Zr3Cu4Pb2 (space group P-62m); SevenNet-0 (machine-learned potential); elastic stiffness c44: 40.01 GPa; VRH Poisson's ratio: 0.408; polycrystalline longitudinal elastic wave velocity vl: 3.526 km/s; vt (polycrystal): 1.391 km/s; Debye temperature (elastic): 177.3 K
Cu₂ScN₂I (space group I4̄m2); SevenNet-l3i5 (machine-learned potential); elastic stiffness c44: 19.57 GPa
TlGaSeTe (space group P3m1); PET-OMAD-S+D3(BJ) (machine-learned potential); elastic stiffness c44: 15.35 GPa
B₃Al₄NAs₆ (space group R3m); PET-OMAD-S+D3(BJ) (machine-learned potential); elastic stiffness c44: 30.31 GPa; VRH Poisson's ratio: 0.307; polycrystalline longitudinal elastic wave velocity vl: 5.916 km/s; vt (polycrystal): 3.122 km/s; Debye temperature (elastic): 408.1 K
body-centered cubic Mo; rev-vdW-DF2; elastic stiffness c44: 99.75 GPa; VRH Poisson's ratio: 0.306; polycrystalline longitudinal elastic wave velocity vl: 6.486 km/s; vt (polycrystal): 3.432 km/s; Debye temperature (elastic): 455.4 K [experimental value: C44 = 110 GPa (single crystal, 293 K, ultrasonic), Poisson's ratio = 0.32, longitudinal speed of sound = 6475 m/s (293 K), transverse speed of sound = 3350 m/s (bcc), Debye temperature = 450 K (bcc)]
GeSi₂C₃ (space group P3m1); MACE-MPA-0 (machine-learned potential); elastic stiffness c44: 118.9 GPa
Rb3K3Ag2O2 (space group P-4m2); SevenNet-0 (machine-learned potential); elastic stiffness c44: 9.56 GPa
TlScTe2 (space group R-3m); DFT-PBE; elastic stiffness c44: 24.73 GPa; VRH Poisson's ratio: 0.247; polycrystalline longitudinal elastic wave velocity vl: 3.027 km/s; vt (polycrystal): 1.754 km/s; Debye temperature (elastic): 182.3 K
In₄Al₂As₃Sb₃ (space group P3m1); DFT-PBEsol (remark: doubtful); elastic stiffness c44: 22.74 GPa; VRH Poisson's ratio: 0.341; Vickers hardness (empirical model): 2.803 GPa; polycrystalline longitudinal elastic wave velocity vl: 3.862 km/s; vt (polycrystal): 1.897 km/s; Debye temperature (elastic): 205.0 K
Pt (space group Fm-3m); DFT (r2SCAN); elastic stiffness c44: 63.22 GPa; VRH Poisson's ratio: 0.406; polycrystalline longitudinal elastic wave velocity vl: 4.056 km/s; vt (polycrystal): 1.617 km/s; Debye temperature (elastic): 219.6 K [experimental value: C44 = 76 GPa (fcc), Poisson's ratio = 0.39 (fcc, 293 K), longitudinal speed of sound = 4075 m/s, or 4.075 km/s (fcc), transverse speed of sound = 1700 m/s (298 K, approximate typical value), Debye temperature = 230 K (fcc)]
SiSn (space group P63mc); DFT (LDA); elastic stiffness c44: 34.61 GPa; VRH Poisson's ratio: 0.231; Vickers hardness (empirical model): 6.559 GPa; polycrystalline longitudinal elastic wave velocity vl: 5.132 km/s; vt (polycrystal): 3.036 km/s; Debye temperature (elastic): 338.6 K
CsCl-type MgLi; DFT-PBEsol; elastic stiffness c44: 29.30 GPa
Sc₅AlN₆ (scandium aluminum nitride) (space group P31m); SevenNet-l3i5 (machine-learned potential); elastic stiffness c44: 117.6 GPa; VRH Poisson's ratio: 0.321; polycrystalline longitudinal elastic wave velocity vl: 7.816 km/s; vt (polycrystal): 4.014 km/s; Debye temperature (elastic): 569.2 K
BaAl₂TiO₆ (barium aluminum titanium oxide) (space group P4/mmm); MACE-MPA-0 (machine-learned potential); elastic stiffness c44: 64.63 GPa; VRH Poisson's ratio: 0.295; polycrystalline longitudinal elastic wave velocity vl: 7.311 km/s; vt (polycrystal): 3.940 km/s; Debye temperature (elastic): 595.1 K
Cu2CaSiTe4 (space group I-42m); PET-OMAD-S (machine-learned potential); elastic stiffness c44: 4.31 GPa; VRH Poisson's ratio: 0.430; polycrystalline longitudinal elastic wave velocity vl: 3.258 km/s; vt (polycrystal): 1.145 km/s; Debye temperature (elastic): 126.5 K
intermetallic Ag₂CuIn (space group P3m1); PET-MAD-S 1.6 (machine-learned potential); elastic stiffness c44: 36.45 GPa; VRH Poisson's ratio: 0.354; polycrystalline longitudinal elastic wave velocity vl: 3.462 km/s; vt (polycrystal): 1.647 km/s; Debye temperature (elastic): 212.6 K
GaAl₂As₂P (space group P3m1); PET-OMAD-S (machine-learned potential); elastic stiffness c44: 33.40 GPa; VRH Poisson's ratio: 0.272; Vickers hardness (empirical model): 5.759 GPa; polycrystalline longitudinal elastic wave velocity vl: 5.636 km/s; vt (polycrystal): 3.154 km/s; Debye temperature (elastic): 373.1 K
HfV₄Si₃ (hafnium vanadium silicide) (space group I4/mcm); PET-OMAD-S (machine-learned potential); elastic stiffness c44: 72.04 GPa; VRH Poisson's ratio: 0.261; polycrystalline longitudinal elastic wave velocity vl: 6.547 km/s; vt (polycrystal): 3.725 km/s; Debye temperature (elastic): 514.0 K
rock-salt ZrN (space group Fm3̄m); DFT (LDA); elastic stiffness c44: 123.8 GPa; VRH Poisson's ratio: 0.255; polycrystalline longitudinal elastic wave velocity vl: 8.198 km/s; vt (polycrystal): 4.699 km/s; Debye temperature (elastic): 686.0 K [experimental value: C44 = 138 GPa (295 K, neutron scattering), Poisson's ratio = 0.26, Debye temperature = 515 K (B1, calorimetric, computed per mole of metal atoms, not per mole of all atoms, low-temperature specific heat)]
fcc Ir; DFT-PBE; elastic stiffness c44: 257.4 GPa; VRH Poisson's ratio: 0.240; polycrystalline longitudinal elastic wave velocity vl: 5.417 km/s; vt (polycrystal): 3.170 km/s; Debye temperature (elastic): 429.0 K [experimental value: C44 = 270 GPa (0 K), Poisson's ratio = 0.26, longitudinal speed of sound = 5285 m/s, or 5.285 km/s (polycrystal, 293 K), transverse speed of sound = 3.042 km/s (polycrystal, 293 K), Debye temperature = 420 K (low-temperature value)]
Zr₂CrB₂ (zirconium chromium boride) (space group P4/mbm); PET-OMat-S (machine-learned potential) (remark: not the ground state); elastic stiffness c44: 137.5 GPa; VRH Poisson's ratio: 0.230; polycrystalline longitudinal elastic wave velocity vl: 7.039 km/s; vt (polycrystal): 4.171 km/s; Debye temperature (elastic): 583.1 K
Li₂MnF₆ (lithium manganese fluoride) (space group P4₂/mnm); PET-OMat-S+D3(BJ) (machine-learned potential); elastic stiffness c44: 31.36 GPa; VRH Poisson's ratio: 0.263; polycrystalline longitudinal elastic wave velocity vl: 5.514 km/s; vt (polycrystal): 3.126 km/s; Debye temperature (elastic): 474.1 K
Hf₃NbO₈ (hafnium niobium oxide) (space group P4/mmm); MACE-MPA-0 (machine-learned potential); elastic stiffness c44: 51.62 GPa; VRH Poisson's ratio: 0.330; polycrystalline longitudinal elastic wave velocity vl: 6.438 km/s; vt (polycrystal): 3.247 km/s; Debye temperature (elastic): 490.0 K
Sr₂ZrTaO₆ (strontium zirconium tantalum oxide) (space group P4/mmm); MACE-MPA-0 (machine-learned potential); elastic stiffness c44: 57.90 GPa; VRH Poisson's ratio: 0.300; polycrystalline longitudinal elastic wave velocity vl: 6.385 km/s; vt (polycrystal): 3.415 km/s; Debye temperature (elastic): 470.8 K